DFT results

Crystal, Symmetry, Case, Method, Remark, Result, measured
In3Te4, R-3m, -, r2SCAN+D3(BJ), -, cell parameter a 4.283 Å; lattice constant c 40.87 Å, "a = 4.27, c = 40.9 Å (hR7)"
orthorhombic NiGe, -, "(100) slab, t_film = 13.5 Å", PBE+rVV10L, -, computed band gap 0.00 eV, -
LuAl3, P63/mmc, "(0001) surface, 6.9 Å film", GGA-PBEsol, -, work function Φ 3.87 eV, -
β-Si3N4, P63/m, "point defect Ga_Si, 8.33% Ga doping", GGA-PBEsol, "doubtful: the moment doesn't fit the electron count, so bands are partly filled on this k-mesh", computed largest E_g near the Fermi energy 4.095 eV; computed gap between the highest occupied and lowest unoccupied levels 0.000 eV, undoped Si3N4 (amorphous): band gap 5.0 eV (298 K)
trigonal CdCrSTe, P3m1, "(11-20) slab, t_film = 3.8 Å", GGA-PBEsol, -, IP 4.31 eV, -
akimotoite (MgSiO3), R-3, "(0001) surface, 4.6 Å film", GGA-PBE, -, specific surface energy 1.03 J m-2, -
orthorhombic Si2CN4, Aea2, "neutral point defect V_Si, 28-atom simulation cell", GGA-PBE, -, mean radial displacement of the defect's first coordination shell (positive outward) 0.217 Å; maximum atomic displacement in the host lattice 1.127 Å, -
orthorhombic ordered PtGe0.5Si0.5, Pmn21, -, PET-MAD-S 1.6 (machine-learned potential), -, E_f -0.58 eV per atom, -
trigonal ZrGeS3Se, P3m1, -, PBE+D3(BJ), -, cell parameter a 3.548 Å; lattice constant c 11.68 Å, -
hexagonal zirconium tungsten nitride ZrWN2, P-6m2, "(11-20) slab, t_film = 3.6 Å", GGA-PBEsol, -, avg. NN distance r_NN 2.038 Å; vertical distance between the film's topmost and bottommost nuclei 2.412 Å; closest atom–atom distance 2.032 Å, -
hexagonal CoCu intermetallic, P-6m2, "(11-20) slab, t_film = 4.9 Å", GGA-PBE, doubtful: it includes the strain energy of another functional's geometry, specific surface energy 2.38 J m-2, -
cristobalite-type GeO2, P41212, "(001) slab, t_film = 7.2 Å", r²SCAN, -, avg. NN distance r_NN 1.705 Å; vertical distance between the film's topmost and bottommost nuclei 6.346 Å; closest atom–atom distance 1.623 Å, -
cubic lithium silver germanide Li2AgGe, Fm-3m, "(110) slab, t_film = 4.4 Å", LDA, -, electronic density of states near the Fermi level (within about 0.2 eV) 0.458 states/eV per atom, -
tetragonal PtS, -, -, GGA-PBEsol, -, volume 18.3 A^3/atom, volume 18.36 Å³/atom (diffraction)
orthorhombic calcium lead oxide Ca2PbO4, Pbam, "(010) slab, t_film = 5.0 Å", HSE06@PBE, -, IP 6.19 eV, -
orthorhombic ordered Ge0.5Si0.5O2, C2221, -, SevenNet-l3i5 (machine-learned potential), -, E_f -2.19 eV per atom, -
4H-SnS2, P63mc, "sheet, 3 layers", PBE+D3(BJ), -, IP 6.65 eV, "SnS2 (P-3m1): ionisation energy 6.44 eV (single crystal, 300 K, slight surface contamination, possible band bending, XPS)"
AlAs, -, "(110) film, about 14 Å thick, with Sb for the outermost As", r²SCAN, -, computed E_g^dir 1.230 eV, -
copper zinc oxide CuZnO2, -, "thin (110)-oriented layer, thickness ≈ 8 Å, indexed as {110} in the underlying tetragonal cell, Mg substituted for the outermost Cu", r²SCAN, -, magnetic moment 0.12 Bohr magnetons per atom, -
trigonal In2NP, P3m1, "(11-20) slab, t_film = 5.7 Å", GGA-PBEsol, -, IP 5.22 eV, -
InSb3SeS2Te3, -, sheet, GGA-PBE, -, avg. NN distance r_NN 2.778 Å; z_max − z_min of the atomic positions 7.258 Å; cell parameter a 4.157 Å; b lattice parameter 7.163 Å; mean separation ⟨d⟩ between selenium and its 3 closest neighbors 2.962 Å; mean separation ⟨d⟩ between sulfur and its 3 closest neighbors 2.681 Å, -
tetragonal ZrHfGe2O8, I-4, -, GGA-PBEsol, doubtful, harmonic mean of the directional hole effective masses 1.374 mₑ, -
Ga2AsP, Cm, "(010) surface, 17.6 Å film", HSE06@PBE, -, computed E_g^dir 2.067 eV, "GaP0.5As0.5 (alloy, F-43m): smallest direct gap 2.04 eV (polycrystal, 1e+17 carriers per cm³, 300 K, electroreflectance)"
trigonal In6PAs5, P3m1, "point defect Sb_As (site 2 of 5), 1/20 substitution", r²SCAN, -, substitution energy 0.53 eV, -
rhombohedral yttrium gallium oxide YGaO3, R32, "neutral point defect Ga_Y, 40-atom cell, chemical potentials of the pure elements", MACE-MPA-0 (machine-learned potential), -, formation energy 3.93 eV, -
hexagonal vanadium nitride VN, P63/mmc, "point defect S_N, 25% S doping", r²SCAN, -, cell parameter a 2.843 Å; lattice constant c 5.528 Å; average bond length at the dopant site (6 nearest neighbors) 2.344 Å; relative change in mean atomic volume 12.20 %, -
HfTiO4, Pc, "(010) surface, 15.8 Å film", LAK, -, electron affinity (EA) 4.66 eV, -
SnSi2Ge3, Pmn21, -, r²SCAN, -, E_f 0.05 eV per atom, -
tetragonal magnesium zinc oxide MgZn2O3, I-4m2, "point defect Fe_Zn, biaxial ε_∥ = -2.4% on (001), doping level 1/18", PBE0, -, computed largest E_g near the Fermi energy 1.857 eV; computed gap between the highest occupied and lowest unoccupied levels 1.037 eV; net spin magnetization integrated over the cell 4 μ_B; maximum local spin moment 3.223 μ_B, "MgZn2O3 (alloy, P63mc): band gap 3.99 eV (film, optical transmission)"
orthorhombic ordered InTe0.5Se0.5, Pmn21, "2D sheet, 2-layer stack", PBEsol+D3(BJ), -, IP 5.33 eV, -
InTe, -, "Sb substituting for Te in a sheet, 1 in 18", GGA-PBE, -, substitution energy 1.39 eV, -
Sn2GeSiO8, P2/m, "neutral Sn vacancy, 48-atom cell", GGA-PBEsol, "doubtful: the moment doesn't fit the electron count, so bands are partly filled on this k-mesh", net spin magnetization integrated over the cell 3.886 μ_B; maximum local spin moment 0.487 μ_B, -